Calculated properties

| formula | symmetry | system | measured | method | remark | atomic volume [Å3/atom] |
|---|---|---|---|---|---|---|
| ordered In0.5Ga0.25Al0.25P | Cm | - | - | PET-OMAD-S (machine-learned potential) | - | 22.8 |
| ordered In0.5Al0.5P0.75As0.25 | P3m1 | - | - | GFN1-xTB (tight binding) | - | 23.7 |
| rutile-type ZrO2 | P42/mnm | at 8 GPa | ZrO2 (P21/c) at ambient pressure: volume = 11.74 Å³/atom (diffraction) | rigid-ion Morse (force field) | - | 12.4 |
| KAgRbIrH6 | F-43m | - | - | LDA | - | 12.6 |
| wurtzite zinc(II) oxide | - | +1% strain applied along the [11-20] axis | unstrained ZnO (P63mc): volume = 11.80 Å³/atom (diffraction) | HSE06 | - | 12.0 |
| ordered Hg0.4Zn0.6S | R3m | -1% strain applied along the [11-20] axis | - | Stillinger-Weber (force field) | - | 21.7 |
| Mg3ZnS4 | R-3m | - | - | optB86b-vdW | - | 17.2 |
| Li2MgGeTe4 | I-4 | +1% biaxial strain in the (001) plane | - | CHGNet 0.3.0 (machine-learned potential) | - | 31.1 |
| zircon-type scandium orthovanadate | - | - | volume = 11.72 Å³/atom (diffraction) | LDA | - | 11.2 |
| Si2CGe | Fmm2 | - | - | SCAN+rVV10 | - | 16.2 |
| Li2CdI4 | P-42m | -1.2% equibiaxial strain in (001) | - | r²SCAN | - | 36.9 |
| trilithium antimonide | Immm | - | Li3Sb (Fm-3m): volume = 17.75 Å³/atom (diffraction) | LDA | - | 16.4 |
| ordered ZnS0.4Se0.2Te0.4 | I-4m2 | - | - | AM05+U | - | 22.9 |
| BaCu2SiSe2Te2 | C2 | - | - | HSE06 | - | 27.8 |
| LuCuOTe | P4/nmm | - | - | vdW-DF2 | - | 20.0 |
| ruthenium monosilicide | F-43m | - | - | PET-OMat-S (machine-learned potential) | - | 18.8 |
| Cr3Si-type Nb3Rh | - | -2% equibiaxial strain in (111) | unstrained Nb3Rh (Pm-3n): volume = 16.73 Å³/atom (diffraction) | PBEsol | - | 16.4 |
| BaRh2Sn | R-3m | -0.75% strain applied along the [0001] axis | - | PBEsol | - | 24.4 |
| Ca4AuGa | P4/mmm | - | - | HSE06 | - | 30.6 |
| SrCu2 | I41/amd | - | - | r2SCAN+SOC | - | 22.0 |
| NbRh2Hg | Fmmm | - | - | r²SCAN | - | 15.9 |
| TiPtAu2 | Cmcm | - | - | SevenNet-0 (machine-learned potential) | doubtful: it relaxed to a cell whose proportions differ from the given one's by over 8% | 16.5 |
| NaAuTe | F-43m | - | NaAuTe (P63/mmc): volume = 25.54 Å³/atom (diffraction) | r²SCAN | - | 24.8 |
| SrAl2HfO6 | R3 | - | - | MACE-MPA-0 (machine-learned potential) | - | 10.9 |